Simulation summary

According to PBEsol+SOC, ScCo4Au (F-43m) has a maximum local spin moment of 1.489 μB and a largest single-atom μ_orb (magnitude) of 0.087 μB. According to DFT (LDA), MoF5 (C2/c) has a maximum local spin moment of 0.708 μB. According to DFT-r2SCAN, MnZrF6 (R-3) has a maximum local spin moment of 4.443 μB. According to LDA+U, Sr2CoZnO2Se2 (P3m1) (uniaxial strain ∥ [11-20]: -0.5%) (remark: not the ground state) has a maximum local spin moment of 2.456 μB. In experiments on ScFeO3 (R3c), the ordered moment is 3.71 μB (for Fe, roughly, at 5 K). At the DFT-HSE06 level, ScFeO3 (R-3c) shows a maximum local spin moment of 4.250 μB. According to DFT-HSE06, MnCoF6 (R-3) (remark: not the ground state) has a maximum local spin moment of 2.728 μB. According to AM05, Ba2RuInO6 (Fm-3m) (+1% biaxial strain parallel to (111)) (remark: not the ground state) has a maximum local spin moment of 1.819 μB. At the TM level, La2CrMoO8 (C2) (+3% uniaxial strain along [001], other dimensions held) shows a maximum local spin moment of 1.685 μB. At the mBEEF level, CdMn2SnO6 (R3) (constrained to the ZnMn2SnO6 lattice) shows a maximum local spin moment of 4.282 μB. At the HISS level, VPt2S3Se3 (P3m1) shows a maximum local spin moment of 1.972 μB. At the r2SCAN+rVV10 level, KCoO2 (P4/nmm) (-2% biaxial strain parallel to (001)) (remark: not the ground state) shows a maximum local spin moment of 2.811 μB, an E_strained − E_unstrained of 7.256 meV/atom and an average in-plane stress (σxx + σyy)/2 (tensile > 0) of -4.160 GPa. According to BEEF-vdW, GdScO3 (Pnma) (uniaxial strain ∥ [001]: -2%) has a maximum local spin moment of 6.759 μB.